HSEsol predicts that CsNa2CuTe2 in P4mm, no. 99 has a calculated band gap Eg of 1.3 eV.
PBEsol gives NaYF4 (sodium yttrium fluoride) in R-3m, no. 166 a calculated band gap Eg of 7.0 eV.
PBE predicts that wurtzite CdSe in P63mc (-3% uniaxial strain along [0001]) has a calculated band gap Eg of 0.7 eV. Experiment gives unstrained CdSe (hexagonal, P63mc) a band gap of 1.75 eV (293 K).
mBJ predicts that CdGa2O4 in Cc has a calculated band gap Eg of 3.4 eV. Measurements on CdGa2O4 (Fd-3m) find a band gap of 3.5 eV (powder, diffuse reflectance).
PBE+D3(BJ) predicts that PdPbBi in I4mm (+0.5% biaxial strain in the (001) plane) has a calculated band gap Eg of 0.0 eV.
r2SCAN+rVV10 predicts that ZrSeTe in P-6m2 (+2% uniaxial strain along [11-20]) has a calculated band gap Eg of 0.0 eV.
PBE predicts that LaYO3 in P3m1 has a calculated band gap Eg of 4.0 eV.
GW (G0W0@PBE) gives HfTiZr2O8 in I-42m, no. 121 a calculated band gap Eg of 5.3 eV.
HSEsol predicts that CaAgAs in P6_3/mmc, no. 194 has a calculated band gap Eg of 0.2 eV.
r2SCAN predicts that Ta3Si5 in Pmmm, no. 47 has a calculated band gap Eg of 0.0 eV.
HSE06@PBE gives KLaSiS4 in P21/m a calculated band gap Eg of 3.8 eV.
PBE predicts that spinel germanium nitride has a calculated band gap Eg of 1.9 eV.
HSE06 predicts that YScAl2O6 in P-3m1, no. 164 has a calculated band gap Eg of 5.5 eV.
GW (G0W0@PBE) predicts that 3C-silicon carbide in F-43m, no. 216 (+1.2% shear strain between [001] and [110]) has a calculated band gap Eg of 2.2 eV. Experiment gives unstrained SiC (3C, F-43m) a band gap of 2.2 eV (bulk).
HSE06@PBE predicts that a sheet of ZrTe2 has a calculated band gap Eg of 0.9 eV.
HSEsol predicts that AgInPBr in I2_12_12_1, no. 24 (at 4 GPa) has a calculated band gap Eg of 1.4 eV.